Task: estimate the r²SCAN result for Rb4Cu2Fe4O9 (C2).
Answer: highest magnetic moment on any atom 3.49 Bohr magnetons, volume magnetization μ0M 0.00 T and min(E_non-FM) − EFM -427 meV per magnetic atom

Q: What does r²SCAN give for tetragonal Li2AgVS4 (P-42m)?
A: The average volume per atom is 26.1 Å³ per atom.

Task: estimate the r²SCAN result for SrTi(BO3)2 (P-31c).
Answer: D_calc 3.71 g/cm³, ΔE vs. competing phases 12 meV atom⁻¹ and E_coh per atom 6.63 eV atom⁻¹

Q: What does HSE give for orthorhombic NaReO4 (Cmcm)?
A: The average volume per atom is 17.4 Å³ per atom.

Q: What does r²SCAN+U give for orthorhombic CaV3O7 (Pnma)?
A: The D_calc is 3.53 g/cm³ and the ΔE vs. competing phases is -1 meV atom⁻¹.

Task: estimate the HSE06+D3 result for triclinic Pb4BiO4(PO4) (P-1).
Answer: calculated energy band gap 3.51 eV

Q: What does r²SCAN+rVV10 give for Sr4SiI4 (P21/m)?
A: The D_calc is 3.38 g/cm³, the ΔE vs. competing phases is 62 meV atom⁻¹ and the E_coh per atom is 3.50 eV atom⁻¹.

Q: What does r²SCAN+rVV10 give for hexagonal RbCdAs (P-6m2)?
A: The calculated energy band gap is 0.07 eV.

Q: What does r²SCAN+U give for orthorhombic NaMnO2?
A: The modulus of rigidity (G) is 70.8 GPa.

Task: estimate the r²SCAN+U+rVV10 result for hexagonal RbMnWBr6 (P-6m2).
Answer: total magnetic moment per atom 0.00 μB per atom

Task: estimate the r²SCAN+U result for cubic Cs2RbCoF6 (Fm-3m).
Answer: average volume per atom 19.4 Å³ per atom

Task: estimate the DD-r²SCANH with spin-orbit coupling result for Li2CuTaSe4 (P-42m).
Answer: calculated energy band gap 3.51 eV

Task: estimate the HSE result for Tl2SnF6 (P-3m1).
Answer: calculated Eg (direct) 5.82 eV, D_calc 6.56 g/cm³ and ΔE vs. competing phases -40 meV atom⁻¹

Q: What does GGA-PBE give for HfMoSb4 (Cm)?
A: The total magnetic moment per atom is 0.00 μB per atom.

Q: What does r²SCAN+D4 give for AsF3 (R3m)?
A: The D_calc is 3.31 g/cm³.

Q: What does r²SCAN+U give for monoclinic Ba12Cr10B2O31 (C2)?
A: The formation energy is -2.71 eV atom⁻¹.

Task: estimate the GGA-PBE result for orthorhombic CoWOF6 (Imm2).
Answer: total magnetic moment per atom 0.00 μB per atom

Q: What does r²SCAN give for tetragonal NaTc2As2 (I4/mmm)?
A: The D_calc is 6.10 g/cm³, the ΔE vs. competing phases is 89 meV atom⁻¹, the E_coh per atom is 4.13 eV atom⁻¹ and the D(EF) is 0.50 per eV per atom.

Q: What does r²SCAN give for hexagonal Cs2Rh3Hg3Pb4 (P6/mmm)?
A: The average volume per atom is 31.4 Å³ per atom.

Q: What does r²SCAN give for monoclinic NiTa3S6 (Cm)?
A: The average volume per atom is 17.4 Å³ per atom.

Q: What does PBEsol against the same mixture give for orthorhombic GeF2 (P212121) (compare: mixture)?
A: The ΔE vs. competing-phase mixture (PBEsol) is -13 meV atom⁻¹.

Task: estimate the r²SCAN result for tetragonal Hf5CoIn2 (I4/mcm).
Answer: highest magnetic moment on any atom 0.04 Bohr magnetons, volume magnetization μ0M 0.03 T and modulus of the electron spin polarization P(EF) 20 %

Task: estimate the r²SCAN+rVV10 result for monoclinic CoF2·2H2O (C2/m).
Answer: total magnetic moment per atom 0.00 μB per atom

Task: estimate the r²SCAN+rVV10 result for HoLuS3 (R3c) (remark: 4f moments left out).
Answer: total magnetic moment per atom 0.00 μB per atom

Task: estimate the r²SCAN result for La2CoMnO6 (P21/m).
Answer: calculated energy band gap 0.00 eV

Q: What does anisotropic Eliashberg theory in PBEsol give for cubic Ti2MoZn (Fm-3m)?
A: The superconducting critical temperature Tc (anisotropic Migdal–Eliashberg) is 7.6 K.

Task: estimate the r²SCAN result for tetragonal Mn2CoPdN (P4/mmm).
Answer: highest magnetic moment on any atom 3.38 Bohr magnetons, volume magnetization μ0M 1.83 T, modulus of the electron spin polarization P(EF) 26 % and min(E_non-FM) − EFM 24 meV per magnetic atom

Q: What does r²SCAN+rVV10 give for tetragonal NaAlS2 (I4/mcm)?
A: The formation energy is -1.38 eV atom⁻¹.

Q: What does r²SCAN0 give for tetragonal Be2ZrF8 (I4/m)?
A: The calculated energy band gap is 9.22 eV.

Q: What does r²SCAN+U give for Ba2CoMnO6 (P63mc)?
A: The calculated Eg (direct) is 1.42 eV.

Q: What does r²SCAN+rVV10 give for triclinic TlSbTe2 (P-1)?
A: The average volume per atom is 33.8 Å³ per atom.
Experimentally, TlSbTe2 (R-3m) has a volume of 32.93 Å³/atom (diffraction).

Q: What does r²SCAN+rVV10 give for orthorhombic Re3SiAs6 (Fmm2)?
A: The average volume per atom is 16.5 Å³ per atom.